Simulation summary

monoclinic Li2MnO3, +1.5% axial strain in the [100] direction
functional: PW91
remark: not the ground state
largest local magnetic moment (spin contribution): 2.699 μB
experimental value: unstrained Li2MnO3 (C2/m): ordered moment 2.345 μB (for Mn, 6 K, neutron powder diffraction)

MgFeCr4O8 (Imm2)
functional: DFT-PBEsol
largest local magnetic moment (spin contribution): 3.132 μB

Ca7 Co2 O12 V1 (R32, No. 155)
functional: DFT-r2SCAN
largest local magnetic moment (spin contribution): 1.020 μB

Ca2MnGaF9 (P21)
functional: DFT-r2SCAN
largest local magnetic moment (spin contribution): 4.620 μB

Nb2ZrTiO8 (Pmm2)
functional: DFT-PBEsol
largest local magnetic moment (spin contribution): 0.634 μB

GdCo9In4 (I4/mcm)
functional: PBE+U
largest local magnetic moment (spin contribution): 6.990 μB

nickelous carbonate (NiCO3) (R-3c, No. 167)
functional: PBE0
remark: not the ground state
largest local magnetic moment (spin contribution): 1.752 μB
experimental value: ordered moment 1.9 μB (for Ni, at 4.5 K, by neutron diffraction, on a powder)

F9 Mg3 Mn1 Rb1 (P-6c2, No. 188)
functional: DFT-r2SCAN
largest local magnetic moment (spin contribution): 4.640 μB

Ca2 Ge1 Mn1 O5 (Cm, No. 8)
functional: PBE+U
largest local magnetic moment (spin contribution): 4.610 μB

Nb1 O4 V1 (Imm2, No. 44)
functional: DFT-PBE
largest local magnetic moment (spin contribution): 1.604 μB

Ca1 Ir4 Mn3 O12 (Im-3, No. 204)
functional: PBE+U
largest local magnetic moment (spin contribution): 4.220 μB

Bi1 K1 O7 V2 (Pmc2_1, No. 26)
functional: DFT-r2SCAN
largest local magnetic moment (spin contribution): 0.000 μB

Nb5Ni4Si4 (I4/m)
functional: DFT-PBE
largest local magnetic moment (spin contribution): 0.000 μB

Bi1 Fe2 O6 Ru1 (R3, No. 146)
functional: DFT-r2SCAN
largest local magnetic moment (spin contribution): 3.726 μB

Fe1 Mn1 Zr1 (Cm, No. 8)
functional: DFT-PBE
largest local magnetic moment (spin contribution): 1.730 μB

Fe1 Ge1 Na2 O4 (Pmn2_1, No. 31)
functional: DFT-r2SCAN
largest local magnetic moment (spin contribution): 3.600 μB